First-principles data

1. Ta₂GaC (R3m): r2SCAN meta-GGA formation energy -0.61 eV per atom
2. Sc₂AgSn (Fm3̄m): r2SCAN meta-GGA bulk modulus 84 GPa
3. SrPd₂In (P6₃/mmc): HSEsol volume 23.1 Å³ per atom
4. Al₂TaNbO₈ (Immm): AM05 mean electronic relative permittivity 4.919, long-wavelength refractive index (mean over directions) 2.218
5. In₄GaAsP₄ (Imm2): PET-OMat-S (machine-learned potential) lowest optical phonon at the zone centre (negative if imaginary) 48.55 cm⁻¹, mean lattice thermal conductivity at 300 K 20.36 W/(m K), mean lattice thermal conductivity at 300 K with a single isotope of each element 20.49 W/(m K)
6. WCuAl (P3₁12): HSE06 hybrid DFT density of states within about 0.2 eV of the Fermi level 0.331 states/eV per atom
7. fluorite-type copper dialuminide: HSE06 hybrid DFT volume 15.9 Å³ per atom [lab value: CuAl2 (I4/mcm): volume = 14.96 Å³/atom (diffraction)]
8. RbLuTe2 (R-3m): AM05 mean electron effective mass 0.42 electron masses
9. CsRb2MgBr5 (Immm), +1.5% biaxial strain in the (100) plane, other dimensions held: r2SCAN+D3(BJ) (remark: without LO-TO splitting) highest zone-center phonon frequency 245 cm⁻¹
10. LaZrNi2Ge2 (P-3m1): HSE06 hybrid DFT density of states within about 0.2 eV of the Fermi level 0.343 states/eV per atom, shear modulus (Hill average) 66.57 GPa, Young's modulus (Hill average) 167.8 GPa, elastic constant C11 234.9 GPa, elastic constant C12 80.83 GPa, elastic constant C13 62.10 GPa
11. ordered Sr₁.₅Ca₀.₅Ga (P4/mmm): HSE06 hybrid DFT lowest optical phonon at the zone centre (negative if imaginary) 50.38 cm⁻¹
12. Pd₃Si₂ (R3̄m), (0001) in-plane biaxial strain of -1.2%: DFT (PBEsol) computed band gap 0.00 eV